DFT results

crystal, symmetry, functional, result, experiment
SrCaHg2Sn2, P3m1, HSE06 hybrid DFT, elastic constant C33 54.76 GPa; elastic constant C44 36.42 GPa; Poisson's ratio (Hill average) 0.227; longitudinal speed of sound in a polycrystal 3.292 km/s; transverse speed of sound in a polycrystal 1.956 km/s; elastic Debye temperature 213.0 K, -
Ba4TeO3, Pm-3m, r2SCAN meta-GGA, formation energy -2.08 eV per atom, -
Ni5ZnSe, P4/mmm, HSE06 hybrid DFT, density of states within about 0.2 eV of the Fermi level 0.161 states/eV per atom, -
NiAl, C2/m, PET-OMAD-S (machine-learned potential), volume 12.0 Å³ per atom, NiAl (Pm-3m): volume = 11.96 Å³/atom (diffraction)